compound	symmetry	system	observed	method	remark	result
Na₃Ag₂AuF₆	C2/m, no. 12	(001)-plane biaxial strain: -0.8%	-	HSE	-	calculated smallest direct gap 3.424 eV
K₂S	Fm3̄m, no. 225	-	-	GW (G₀W₀@LDA)	-	calculated smallest direct gap 4.318 eV
Pb3MgSe4	P4/mmm	-	-	HISS	-	calculated smallest direct gap 0.798 eV; hole mass (harmonic mean over directions) 0.117 m_e
AgAcPb2Se4	I4/mmm	on the lattice of NaAcPb2Se4	-	HSE	-	calculated smallest direct gap 1.244 eV
SrO₄I₂	Ccce, no. 68	-	-	N12-SX	-	calculated smallest direct gap 2.235 eV
Cu₂HgTiSe₂Te₂	Fmm2, no. 42	-	-	r2SCAN+rVV10	doubtful: the gap is so narrow that the bands may be crossed or inverted	calculated smallest direct gap 0.283 eV
Cd₄Hg₂Se₂TeS₃	C2, no. 5	-	-	HSE	-	calculated smallest direct gap 1.079 eV
open-framework Si (Si24)	-	strained +3.38% in shear between [010] and [001]	unstrained Si (Cmcm): smallest direct gap 1.51 eV (single crystal, optical absorption)	GFN1-xTB (tight binding)	-	calculated smallest direct gap 0.523 eV